First-principles data

According to PET-OMAD-S (machine-learned potential), PbHg3SeTe3 [P4/mmm, no. 123] (under 6 GPa pressure) has a volume of 25.2 Å³ per atom.
At the DFT-HSE06 level, Na3InF6 [Fm-3m] shows a theoretical minimum direct band gap of 7.005 eV.
At the DFT-PBE level, the yttrium scandium aluminum nitride YSc3Al2N6 [P3m1, no. 156] (P3m1 site ordering, fraction of unlike pairs = 25%) shows a volume of 11.0 Å³ per atom.
According to DFT-PBE, InAlAsSb [Pmm2, no. 25] (ε_biax = -0.5% in the (001) plane) has a strain energy per atom of 0.445 meV per atom and an average in-plane stress (tensile positive) of -0.383 GPa.
According to DFT-PBE, ScCu2GaO4 [P-3m1] (+3% biaxial strain in the (0001) plane, other dimensions held) (remark: doubtful) has a harmonic average of the effective mass of holes over crystal directions of 2.960 mₑ and a strain energy per atom of 17.55 meV per atom.
According to DFT-PBE, Zn2SSe [P3m1, no. 156] has a theoretical minimum direct band gap of 1.542 eV.
According to PET-MAD-S 1.6 (machine-learned potential), intermetallic Li2RuAl [F-43m, no. 216] has a polycrystalline P-wave velocity of 5.597 km/s, a S-wave velocity of the polycrystalline material of 2.946 km/s and a Debye characteristic temperature from elastic data of 413.8 K.
According to DFT-PBE, the gallium aluminum phosphide Ga4AlP5 [I-4m2, no. 119] has a formation enthalpy of -0.47 eV per atom.
According to PET-OMAD-S (machine-learned potential), In3PAs2 [I-4m2] has a formation enthalpy of -0.20 eV per atom.
At the MACE-MPA-0 (machine-learned potential) level, the yttrium silver oxide YAgO2 [P-6m2, no. 187] (P-6m2 before relaxation) shows a formation enthalpy of -2.08 eV per atom.
According to PBEsol0, Pb2SSe [C2/m, no. 12] has a theoretical bandgap energy of 1.20 eV. Measurements on PbS0.5Se0.5 (alloy, Fm-3m) find a band gap of 0.33 eV (300 K).
According to DFT-PBE, Mg2GeZnO4 [P4mm, no. 99] has a D_calc of 4.362 g/cm^3, an average nearest-neighbor distance of 2.102 angstrom, a lattice parameter a of 3.015 angstrom, a lattice parameter c of 10.50 angstrom and a mean bond length between the Ge site and its 6 nearest neighbours of 2.361 angstrom.